Al4ZrC4 (P-3m1): calculated and measured properties

### Lattice constant c
| source | value | notes |
|---|---|---|
| r2SCAN | 21.99 Å | calculated |
| PBE | 22.09 Å | calculated |
| experiment | 21.972 Å | X-ray powder diffraction |

### Lattice constant a
| source | value | notes |
|---|---|---|
| PBE | 3.352 Å | calculated |
| r2SCAN | 3.34 Å | calculated |
| experiment | 3.325 Å | X-ray powder diffraction |